{"formula": "vanadium aluminum carbide MAX phase", "sg": "P63/mmc", "case": "biaxially strained by +1.5% in the (10-10) plane", "xc": "r2SCAN", "cell volume per atom [Å^3/atom]": 12}
{"formula": "FePt5", "sg": "C2/m", "xc": "PET-OMat-S (machine-learned potential)", "cell volume per atom [Å^3/atom]": 15}
{"formula": "rocksalt cobalt(II) oxide", "xc": "rigid-ion Morse (force field)", "remark": "not the ground state", "cell volume per atom [Å^3/atom]": 10, "experiment": "volume = 9.68 Å³/atom (diffraction)"}
{"formula": "Mo2FePt9", "sg": "P4/mmm", "xc": "HSE06", "cell volume per atom [Å^3/atom]": 15}